Calculated properties

Formula & Symmetry & System & Method & Remark & Volume per atom [Å3/atom] & expt. \\
\hline
TiMo$_{2}$CN$_{2}$ & Cm & - & GGA-PBEsol & - & 9.8 & - \\
SnCl$_{3}$ & C2/m & external pressure of 8 GPa & rVV10 & doubtful: the cells may differ in a second way, such as a distortion that only some of them made, so their differences needn't come from the stated change & 22.6 & - \\
beta-gallia & - & -1.2% isotropic strain within the (100) plane & GGA-PBEsol & - & 10.5 & unstrained Ga2O3 (C2/m): volume = 10.44 Å³/atom (273 K, diffraction) \\
PdCuMg$_{2}$ & P4/mmm & - & PET-OMAD-S (machine-learned potential) & - & 15.4 & - \\
rock-salt YN & Fm-3m & - & HSE & - & 14.5 & volume = 14.65 Å³/atom (diffraction) \\
LaTi$_{2}$Al$_{4}$ & I4/mmm & - & GGA-PBEsol & - & 18.6 & - \\
HfIn$_{3}$N$_{4}$ & Pm$\bar{3}$m & -0.8% isotropic strain within the (110) plane & GFN1-xTB (tight binding) & - & 14.4 & - \\
AgZn$_{5}$ & P$\bar{6}$2m & - & r2SCAN+SOC & - & 14.5 & - \\